DFT results

Q: What does G₀W₀@r2SCAN give for rhombohedral perovskite cesium germanium chloride (based on the r²SCAN-rVV10 crystal structure)?
A: The theoretical energy gap is 3.38 eV.

When AuSe (C2/m) is measured, the volume is 23.02 Å³/atom (diffraction).
Q: What does r2SCAN+rVV10 give for AuSe (gold monoselenide) [C2/m, No. 12]?
A: The volume is 23.4 Å3/atom.

Task: estimate the PBE0 result for L21 AlZrPd2.
Answer: ΔH_f -0.95 eV atom⁻¹

When K2CuNbS4 (Fddd) is measured, a = 5.585, b = 13.132, c = 23.126 Å (diffraction, on the paper's own axes).
Task: estimate the r2SCAN-L result for K2CuNbS4 [Fddd].
Answer: unit-cell parameter a 5.539 angstrom, lattice parameter b 13.114 angstrom and c-axis lattice parameter 23.019 angstrom

Task: estimate the vdW-DF-cx result for In3La [Pm-3m, No. 221].
Answer: volume 26.2 Å3/atom

In the lab, Ca3Ga3TaSi2O14 (P321) shows a volume of 12.35 Å³/atom (diffraction).
Task: estimate the PBE+D3 result for Ca3Ga3TaSi2O14 (CTGS) [P321, No. 150].
Answer: volume 12.4 Å3/atom

Task: estimate the vdW-DF3-opt2 result for WB4 [P63/mmc].
Answer: isotropic shear modulus 210 GPa, Young's modulus of a randomly oriented polycrystal 510 GPa, isotropic Poisson's ratio 0.216, single-crystal elastic constant C11 560 GPa, single-crystal elastic constant C12 125 GPa and single-crystal elastic constant C13 106 GPa

Q: What does BLYP give for palladium cobaltate delafossite?
A: The ΔH_f is -0.95 eV atom⁻¹.